1T-HfSe2 [P-3m1] by r2SCAN => calculated band gap 0.70 eV; vs expt.: band gap 1.13 eV
tetragonal InAuP$_2$ [P-4m2], using the InGaP$_2$ cell parameters by PW91 => mean density of states in a window of roughly ±0.2 eV centred on E$_F$ 0.466 states/eV per atom, mean magnitude of the group velocity on the Fermi surface 6.493 10⁵ m/s
NaBiF2Br2 [P4mm], +2% biaxial strain in the (001) plane by PBEsol => lowest optical-branch frequency at the BZ center (negative for an imaginary mode) 19.83 cm^-1
orthorhombic ordered Mg$_{0.5}$Zn$_{0.5}$SnO$_3$ [Pmc2$_1$] by rigid-ion Morse (force field) => incompressibility 148 GPa
rhombohedral TiTa$_2$Nb$_2$N$_5$ [R3m], at p = 4 GPa by PBE => volumetric strain -1.267 %
rhombohedral Cu$_4$PtNi$_2$Al [R-3m] by PBEsol => calculated band gap 0.00 eV
rock-salt MgSe [Fm-3m] by PBE+SOC => calculated lowest direct bandgap 2.266 eV; vs expt.: MgSe (zinc blende, F-43m): band gap 4.05 eV (300 K)
trigonal Ti$_2$TaCu$_3$ [P3m1], at p = 10 GPa by LDA => mean density of states in a window of roughly ±0.2 eV centred on E$_F$ 0.975 states/eV per atom
rhombohedral NbMn [R-3m], applied [1-100]–[0001] shear of +3% by PET-MAD-S 1.6 (machine-learned potential) => ΔE vs. the undeformed cell 1.750 meV per atom, shear stress τ 1.139 GPa
CsCl-type RuSi [Pm-3m] by PW91 => mean density of states in a window of roughly ±0.2 eV centred on E$_F$ 0.133 states/eV per atom
orthorhombic ordered Ge$_{0.125}$Si$_{0.875}$ [Amm2] by PBEsol => atomic volume 20.4 Å³/atom
tetragonal ordered Ba$_{0.5}$Sr$_{0.5}$ZrO$_3$ [P4/mmm] by PBE => formation energy per atom -3.30 eV per atom
hexagonal Zn$_4$Bi$_3$Sb [P-6m2] by MACE-MPA-0 (machine-learned potential) => atomic volume 24.7 Å³/atom
monoclinic ordered PbGeSe$_{1.5}$Te$_{0.5}$ [Pm] by rev-vdW-DF2 => crystallographic density D$_x$ 6.699 g cm⁻³, average nearest-neighbor distance ⟨d$_{NN}$⟩ 2.795 angstrom, lattice parameter a 4.457 angstrom, unit cell dimension b 4.207 angstrom, lattice parameter c 12.22 angstrom, lattice parameter β (conventional cell) 91.98 deg
orthorhombic LiFeNbO$_4$ [Imma], FM by PBE => lattice parameter a 5.990 angstrom, unit cell dimension b 6.163 angstrom, lattice parameter c 8.744 angstrom, crystallographic density D$_x$ 4.521 g cm⁻³, average nearest-neighbor distance ⟨d$_{NN}$⟩ 2.023 angstrom
rhombohedral Co$_3$SeGe$_2$S [R3m], using the Co$_3$SeSn$_2$S cell parameters by PBE => mean density of states in a window of roughly ±0.2 eV centred on E$_F$ 0.711 states/eV per atom, spin polarization near the Fermi level 30.04 %, maximum local spin moment 0.310 μ_B
NiAs-type molybdenum mononitride, (0001)-plane biaxial strain: +2% by PBEsol => atomic volume 10.1 Å³/atom; vs expt.: unstrained MoN (P63mc): volume 10.01 Å³/atom (diffraction)
trigonal W$_2$MoN$_3$ [P3m1] by PET-MAD-S 1.6 (machine-learned potential) => formation energy per atom -0.19 eV per atom
Heusler FeCo$_2$Si, (001)-plane biaxial strain: +0.5% by MACE-MPA-0 (machine-learned potential) => ΔE vs. the undeformed cell 0.286 meV per atom, mean in-plane stress (negative in compression) 0.850 GPa
hexagonal CuNi [P-6m2] by LDA (VWN) (remark: doubtful) => magnetic moment 0.00 Bohr magnetons per atom
K2TlScBr6 [Fm-3m], at 8 GPa by PBE => CBM effective mass 0.84 mₑ
HfGe3O8 [Cmmm] by r2SCAN => CBM effective mass 0.31 mₑ
rhombohedral Sr$_2$Zr$_7$O$_{16}$ [R-3] by PBEsol (remark: doubtful) => CBM effective mass 2.83 mₑ
BaTiO2S [Pm], -1.6% uniaxial strain along [010] by r2SCAN => harmonic average of the effective mass of holes over crystal directions 0.711 mₑ
orthorhombic HfTaO$_4$ [Cmmm] by LDA => calculated band gap 0.00 eV
hexagonal IrRhCu$_6$ [P-6m2], (0001)-plane biaxial strain: +2.4% by PBEsol => mean density of states in a window of roughly ±0.2 eV centred on E$_F$ 0.941 states/eV per atom, mean in-plane stress (negative in compression) 7.633 GPa
trigonal Cu$_2$MgHfS$_4$ [P-3m1] by MACE-MPA-0 (machine-learned potential) (remark: without LO-TO splitting) => highest optical phonon frequency at Γ 459 cm^-1
C54 titanium disilicide, (001)-plane biaxial strain: +1% by PBEsol => atomic volume 14.0 Å³/atom; vs expt.: unstrained TiSi2 (Fddd): volume 14.14 Å³/atom (diffraction)
YPb2TaO6 [Pmm2] by mBJ (remark: doubtful) => harmonic average of the effective mass of holes over crystal directions 0.826 mₑ
CaCdZn10 [P6/mmm], +3.6% uniaxial strain along [11-20], other dimensions held by MACE-MPA-0 (machine-learned potential) => ΔE vs. the undeformed cell 4.495 meV per atom, uniaxial stress (tension positive) 2.134 GPa
orthorhombic CrFeB [Fmmm] by PBE => formation energy per atom -0.32 eV per atom
φ-AgIn$_2$, (100)-plane biaxial strain: +2.4% by PBEsol => mean density of states in a window of roughly ±0.2 eV centred on E$_F$ 0.381 states/eV per atom, mean in-plane stress (negative in compression) 2.124 GPa